DFT results

| Crystal | Symmetry | Case | Method | Remark | Computed band-gap energy [eV] | measured |
|---|---|---|---|---|---|---|
| HgSSeZn | P3m1, no. 156 | - | HSE06 | - | 0.85 | - |
| L12 MnZn3 | Pm-3m, no. 221 | - | PBE+SOC | not the ground state | 0.00 | - |
| Sb2Se3 | Pnma | +2.25% biaxial strain in the (100) plane | HSE06@PBE | - | 1.28 | unstrained Sb2Se3 (Pnma): band gap 1.2 eV (300 K) |
| AsIn4P2Sb | P-4m2, no. 115 | +1.5% biaxial strain in the (001) plane | HSE06 | - | 0.41 | - |
| Cr2SeTe | Pmn21, no. 31 | +0.8% uniaxial strain along [100] | PBEsol | - | 0.00 | - |
| MgCo6Ge6 | P6/mmm | +3.6% uniaxial strain along [11-20], other dimensions held | r2SCAN | - | 0.00 | - |
| NiTi | P21/m | -4.5% biaxial strain in the (010) plane, other dimensions held | PBE | - | 0.00 | unstrained NiTi (martensite, P21/m): band gap 0 eV (metallic, no gap) |
| PtS4Sn | P3m1, no. 156 | - | TPSS | - | 0.98 | - |
| C2NbSi | P3m1, no. 156 | +2% uniaxial strain along [11-20] | PBEsol | - | 0.00 | - |
| L12 In3Sc | - | - | PBE+SOC | - | 0.00 | - |
| Sr4RhTaO8 | C2/m | - | PBE | doubtful: the gap is so narrow that the bands may be crossed or inverted | 0.13 | - |
| Mg2O5Zn3 | R3m, no. 160 | -0.8% biaxial strain in the (0001) plane | PBE | - | 1.20 | Zn0.6Mg0.4O (alloy, wurtzite, P63mc): optical gap 4.35 eV (film, 298 K, approximate, excitonic absorption edge, barrier layers, optical transmittance) |
| Hf2N3Ti2 | R3m, no. 160 | on the lattice of Hf2Zr2N3 | r2SCAN | - | 0.00 | - |
| BaCaH4 | Pmn21, no. 31 | - | HSE06 | - | 3.23 | - |
| MgBe3O4 | P3m1 | - | PBE+D3(BJ) | - | 4.72 | - |
| Cd3HgS6Zn2 | Cm, no. 8 | - | HSE06@PBE | - | 1.88 | - |
| H2MoO6Zr | R-3, no. 148 | - | HSE06 | - | 2.63 | - |
| RhNiAl2 | P4/mmm | +1.2% uniaxial strain along [001] | PBE | - | 0.00 | - |
| As4CaMgZn4 | P2/m, no. 10 | +0.75% shear strain between [100] and [010] | HSE06 | - | 0.76 | - |
| CuGaO8W2 | P2, no. 3 | - | PBEsol | - | 0.61 | - |
| ReS2Se2Ti | P3m1, no. 156 | - | PBEsol | - | 0.00 | - |
| CsCl-type AlFe | - | - | LAK | - | 0.00 | band gap 0 eV (metallic, no gap) |
| W2SeTe3 | P3m1 | -1.2% uniaxial strain along [11-20] | PBE0 | - | 1.83 | - |
| HfO8Ti2Zr | Pmmm, no. 47 | -2% biaxial strain in the (001) plane | HSEsol | - | 3.38 | - |
| wurtzite OZn | - | -1.5% biaxial strain in the (0001) plane | PBE+D3(BJ) | - | 0.73 | unstrained OZn (P63mc): band gap 3.2 eV (300 K) |
| N2TaV | P-6, no. 174 | -1% biaxial strain in the (0001) plane | vdW-DF-cx | - | 0.00 | - |
| BGaP2 | P-4m2, no. 115 | - | HSE06@PBE | - | 1.08 | - |
| AuCu3-type LaPd3 | - | -1% biaxial strain in the (001) plane | PBEsol | - | 0.00 | unstrained LaPd3 (Pm-3m): band gap 0 eV (a metal, no gap) |
| SSe3Sn2 | P3m1, no. 156 | +2% biaxial strain in the (0001) plane | HSE06@PBE | doubtful | 1.09 | - |
| BrCa2P | P-6m2, no. 187 | - | HSE06@PBE | - | 2.07 | - |
| LaYLu2O6 | Pm | -2% uniaxial strain along [100] | HSE06@PBE | - | 5.38 | - |
| ferroelectric orthorhombic O2Zr | - | - | PBE | - | 3.85 | O2Zr (P21/c): band gap 5.5 eV |